Simulation summary

PtWS2Se2 (C2/m) | rVV10 | atomic volume 21.3 Å³/atom
Sc2Ge2Se5 (P-3m1) | HSE06 | calculated minimum vertical band gap 1.199 eV
Ga2PSb (P-4m2), P-4m2 order with 33% unlike pairs | r2SCAN | a 4.097 Å | lattice parameter c 23.15 Å | density 4.995 g/cm^3 | average nearest-neighbor distance 2.488 Å
Cd4Pt3 (C2/m), same cell size and shape as Ni3Cd4 | PBE | total density of states (TDOS) at EF 0.359 states/eV per atom
Al4Pt3Ir (Pm) | PBE | atomic volume 15.4 Å³/atom
Sr2NiP2O8 (C2/m) | PBE+U | total magnetic moment per atom 0.00 μ_B/atom
MgZnO2 (Cmmm), -1.6% biaxial strain in the (001) plane | HSE06@PBE | calculated minimum vertical band gap 3.653 eV; vs measured: MgZnO2 (alloy, P63mc): band gap 4.5 eV (film)
FeInO3 (R3c), opposite spins on successive (0001) layers | LDA | density 6.778 g/cm^3 | average nearest-neighbor distance 1.952 Å
Y3Si2F (P-4m2) | r2SCAN | electronic density of states near the Fermi level (within about 0.2 eV) 0.622 states/eV per atom
CrRbCs2O3 (P2_1/c) | PBE+U | total magnetic moment per atom 0.43 μ_B/atom
Al2In4N5P (Cm), ε_biax = +1.2% in the (001) plane | PBEsol | electronic density of states near the Fermi level (within about 0.4 eV) 0.060 states/eV per atom | strain energy per atom 3.119 meV per atom | average in-plane normal stress (+ tensile, − compressive) 2.858 GPa
LiNaO (P6_3/mmc) | HSE06@PBE | calculated minimum vertical band gap 4.467 eV
Mg3AsH3 (Pm-3m) | LDA | atomic volume 16.5 Å³/atom
ReSTe (F-43m) | PBE | atomic volume 22.2 Å³/atom; vs measured: volume 21.11 Å³/atom (296 K, diffraction)
MoNiSi2 (P4/mmm) | MACE-MPA-0 (machine-learned potential) | isotropic shear modulus μ (Hill approximation) 61.96 GPa | modulus of elasticity (Hill average) 171.8 GPa | C11 301.6 GPa | C12 246.8 GPa | C13 207.0 GPa | C33 341.0 GPa
GaIn2YO6 (R3), ε_[1-100] = +1%, uniaxial | PBE | atomic volume 12.7 Å³/atom